| formula | space group | system | theory | result | expt. |
|---|---|---|---|---|---|
| CaHgGeSb2 | P-6m2 | -2.4% biaxial strain in the (0001) plane, other dimensions held | PET-OMAD-S (machine-learned potential) | energy relative to the unstrained cell 12.82 meV/atom; mean in-plane stress, positive in tension -3.110 GPa | - |
| ZnMgO2 | Cm | uniaxial [010] strain of -2.4% | DFT (r2SCAN) | lattice constant a 10.69 Å; lattice constant b 3.155 Å; lattice constant c 9.264 Å; density 4.307 g/cm³; mean distance to the nearest neighbour 1.961 Å; shortest distance from Zn to its first shell of neighbours 1.973 Å | - |
| fcc nickel | - | - | SevenNet-0 (machine-learned potential) | volume 10.8 Å³/atom | volume = 10.94 Å³/atom (diffraction) |
| La2CaSe4 | I-42d | - | PET-MAD-S 1.6 (machine-learned potential) | bulk modulus 55 GPa | - |